Calculated properties

Within DFT-LDA, PdCuSb2 [P-3m1] is found to have a DOS near EF (about ±0.2 eV) of 0.395 states/eV per atom and a mean carrier speed at the Fermi energy of 7.759 10⁵ m/s.
Within EAM (force field), Ta₁₀MoW [C2/m, no. 12] (under biaxial strain of +0.75% in the (001) plane) (remark: without LO-TO splitting) is found to have a highest Γ-point phonon frequency of 197 cm^-1.
Within N12, BeOsSi [I4mm, no. 107] is found to have an elastic Debye temperature θD of 625.2 K.
Within r²SCAN+D3(BJ)-ATM, ilmenite-type ZnTiO3 [R-3] (+1.2% biaxial strain in the (0001) plane) is found to have a lowest optical phonon frequency at Γ (imaginary shown as negative) of 136.5 cm^-1, a one-third of the trace of the high-frequency dielectric tensor of 5.351, a static refractive index n(0) averaged over directions of 2.313 and a birefringence (ne − no) of -0.249.
NaBa₄B₃N₆ [Im-3m, no. 229] was studied in SG4, where its volume per atom equals 17.2 Å³/atom. Experiment gives it a volume of 17.72 Å³/atom (diffraction).
Pb₂CdS₃ [Immm, no. 71] (under biaxial strain of +1.5% in the (001) plane) was studied in DFT (PBEsol), where its lowest optical phonon frequency at Γ (imaginary shown as negative) equals -59.72 cm^-1.
LuInW₂O₈ [P-3m1, no. 164] was studied in DFT (PBEsol), where its one-third of the trace of the high-frequency dielectric tensor equals 3.462, its static refractive index n(0) averaged over directions equals 1.861 and its birefringence (ne − no) equals -0.082.
Ga2AlB3N2P4 [Cm] was studied in HSE06 hybrid DFT, where its calculated Eg^dir equals 1.034 eV.
Within mBEEF, PbGe₃Si [Imm2, no. 44] (+3% strain along [010], no Poisson relaxation) is found to have a calculated band gap of 0.00 eV.
Within DFT (PBEsol), SrPbCdO2ICl [Cm] is found to have a bulk modulus K of 29 GPa.
InGaSTe₂ [Cc, no. 9] was studied in PET-OMat-S (machine-learned potential), where its bulk modulus K equals 17 GPa.
Ti₃ReCo₂ [P4/mmm, no. 123] was studied in HSE06 hybrid DFT (remark: without LO-TO splitting), where its highest Γ-point phonon frequency equals 345 cm^-1.
WTi2C2Si [P63/mmc] was studied in SCAN+rVV10, where its volume per atom equals 11.9 Å³/atom.
Sc₂CrMn₂Fe [C2/m, no. 12] was studied in rVV10 (remark: doubtful: it includes the strain energy of another functional's geometry), where its E_f equals -0.08 eV atom⁻¹.
BeMgSn₂P₄ [I-42m, no. 121] (using the BeMgSn₂As₄ cell parameters) was studied in PBE0, where its calculated Eg^dir equals 1.827 eV.
Cs₂MgI₂Cl₂ [I4/mmm, no. 139] was studied in DFT-LDA, where its lowest optical phonon frequency at Γ (imaginary shown as negative) equals 37.64 cm^-1, its one-third of the trace of the high-frequency dielectric tensor equals 3.466, its static refractive index n(0) averaged over directions equals 1.862 and its birefringence (ne − no) equals 0.024.
ZnMoPt₆ [P4/mmm, no. 123] was studied in PET-OMAD-S (machine-learned potential) (remark: without LO-TO splitting), where its highest Γ-point phonon frequency equals 213 cm^-1.
Within DFT (PBEsol), SiGe [R-3m, no. 166] (under biaxial strain of +0.75% in the (0001) plane) is found to have a volume per atom of 21.6 Å³/atom.
Within DFT-LDA, V₄NiPd [Cmmm, no. 65] ((001) biaxial strain, ε∥ = +3%, ε⊥ = 0) is found to have a DOS near EF (about ±0.2 eV) of 1.152 states/eV per atom.
GaAl₅N₅Sb [P3m1, no. 156] was studied in PET-OMat-S (machine-learned potential) (remark: doubtful: the cell is unstable against strain in DFT), where its c11 equals 252.3 GPa, its c12 equals 98.84 GPa, its c13 equals 0.76 GPa, its c33 equals 2.95 GPa and its c44 equals 0.18 GPa.
CuAgSi₂N₂O₂ [Pm, no. 6] was studied in MACE-MPA-0 (machine-learned potential) (remark: without LO-TO splitting), where its highest Γ-point phonon frequency equals 1039 cm^-1.
Within r2SCAN meta-GGA, Rb2WOCl5 [I4mm] (+1.5% uniaxial strain along [001]) is found to have an a of 6.951 Å, a unit-cell edge length c of 10.14 Å, a D_calc of 3.713 g/cm3, an average nearest-neighbour interatomic distance of 2.498 Å, a minimum distance from O to its nearest neighbors of 1.705 Å and a longest O–X distance (X = first-shell neighbor) of 1.705 Å.
V₃Ru₂Ir [C2/m, no. 12] (using the V₃Co₂Ir cell parameters) was studied in HSE06 hybrid DFT, where its calculated band gap equals 0.00 eV.
Within HSE06+D3, SrCaI₄ [P2/m, no. 10] ((100) biaxial strain, ε∥ = +2%, ε⊥ = 0) is found to have a calculated band gap of 4.75 eV.
TiRu₂IrAl₂ [Cmmm, no. 65] was studied in PET-OMat-S (machine-learned potential) (remark: without LO-TO splitting), where its highest Γ-point phonon frequency equals 348 cm^-1.
Within DFT-LDA, CoPd₅ [P-62m, no. 189] (under biaxial strain of +2.25% in the (10-10) plane) is found to have a DOS near EF (about ±0.2 eV) of 1.511 states/eV per atom, a spin polarization near the Fermi level of -65.08 % and a highest spin magnetic moment among all atomic sites of 2.120 μB.
Ge₃Si₇ [Imm2, no. 44] (using the Sn₃Si₇ cell parameters) was studied in HSE06 hybrid DFT, where its calculated band gap equals 1.09 eV. As measured, Si0.7Ge0.3 (alloy, amorphous) has an optical gap of 1.55 eV (film, hydrogenated (a-Si1-xGex:H), glow discharge).
Mg₂LaZn₂ [I4/mmm, no. 139] was studied in r2SCAN meta-GGA, where its volume per atom equals 23.0 Å³/atom.
Sc₃B₄ [Immm, no. 71] was studied in DFT (PBEsol), where its E_f equals -0.70 eV atom⁻¹.
Within r2SCAN meta-GGA, AgLuZn [P-62m] is found to have a lowest optical phonon frequency at Γ (imaginary shown as negative) of 61.75 cm^-1.
Within MN12-SX, Al₂BAs₃ [P3m1, no. 156] (at a pressure of 4.5 GPa) is found to have a calculated Eg^dir of 1.406 eV.
Within optB86b-vdW, LuC₈ [P6/mmm, no. 191] is found to have a DOS near EF (about ±0.2 eV) of 0.192 states/eV per atom.